formula & symmetry & system & functional & remark & mean atomic volume [Å³ per atom] & expt. \\
\hline
ZrTi3O8 & P2 & -0.8% uniaxial strain along [001] & MACE-MPA-0 (machine-learned potential) & - & 11 & - \\
ordered Sc$_{0.5}$In$_{0.5}$N & R-3m & - & PBEsol & - & 12 & - \\
cubic K$_{2}$PtBr$_{6}$ & - & - & PET-MAD-S 1.6 (machine-learned potential) & - & 31 & volume 30.80 Å³/atom (diffraction) \\
trigonal Te & P3$_{1}$21 & - & CHGNet 0.3.0 (machine-learned potential) & doubtful: it relaxed to a cell whose proportions differ from the given one's by over 8% & 38 & volume 33.99 Å³/atom (diffraction) \\
Hf1 Se4 V1 & Pc & - & MACE-MPA-0 (machine-learned potential) & - & 21 & - \\
Co1 Ni2 Pt1 & P4mm & - & MACE-MPA-0 (machine-learned potential) & - & 12 & - \\
ordered Cd$_{0.4}$Hg$_{0.4}$Zn$_{0.2}$S & Imm2 & - & Stillinger-Weber (force field) & - & 24 & - \\
Ir1 Si2 Tb1 & Immm & -1% [100] uniaxial strain & PBE & - & 18 & - \\
ordered ZnS$_{0.5}$Te$_{0.5}$ & R3m & - & r2SCAN & - & 24 & - \\
N3 Nb1 Ta2 & P-6 & -0.75% biaxial strain parallel to (10-10) & PBE & - & 11 & - \\
gamma′-TaCo$_{3}$ & - & under an applied pressure of 4.5 GPa & EAM (force field) & - & 12 & TaCo3 (Pm-3m) at ambient pressure: volume 12.36 Å³/atom (diffraction) \\
Cr1 F5 K1 Rb1 & C2/m & - & PBE+U & - & 17 & - \\